Computed values

MACE-MPA-0 (machine-learned potential) run on ZrTaNb2N4 [P3m1] finished: average volume per atom = 11 Å³ per atom
HSE06 run on Sn₂CdBa₃O₈ [Pm, monoclinic] finished: hole effective mass (harmonic mean over directions) = 2.268 m_0
M06-SX run on MgZnGe2As4 [Pc] finished: computed band gap = 1.4 eV
MACE-MPA-0 (machine-learned potential) run on fluorite-type Sn₂Pt finished: average volume per atom = 24 Å³ per atom; vs experiment: volume = 22.19 Å³/atom (diffraction)
r2SCAN run on AlLa₂Si₂ [Immm, orthorhombic], same cell size and shape as La₂InSi₂ finished: mean nearest-neighbour distance = 2.855 angstrom, mean Al-site bond distance (CN = 4) = 2.865 angstrom
LAK run on AuCuBa₂O₄ [P4/mmm, tetragonal] finished: D(E) averaged from about 0.2 eV below to about 0.2 eV above EF = 0.441 states/eV per atom, spin polarisation of the electronic states near the Fermi level = -72.66 %, largest atomic spin magnetic moment = 0.200 μ_B
r2SCAN run on La₂CaSiO₆ [R3̄, rhombohedral] finished: formation energy = -3.4 eV per atom
PET-OMAD-S (machine-learned potential) run on Te [R-3] finished: Debye temperature (elastic) = 140.2 K; vs experiment: Te (P3121): Debye temperature = 153 K (low temperature limit)
MACE-MPA-0 (machine-learned potential) run on KGeSb [P3m1, trigonal] finished: formation energy = -0.3 eV per atom
PBEsol run on Cu₃KO₂ [P3̄m1, trigonal] (remark: without LO-TO splitting) finished: ω_max(Γ) = 632 cm^-1
DD-r2SCANH run on GaCd₂CsSe₄ [I4̄2m, tetragonal] finished: computed band gap = 1.4 eV
PET-OMAD-S (machine-learned potential) run on Ga3NSbAs [Cc] finished: average volume per atom = 20 Å³ per atom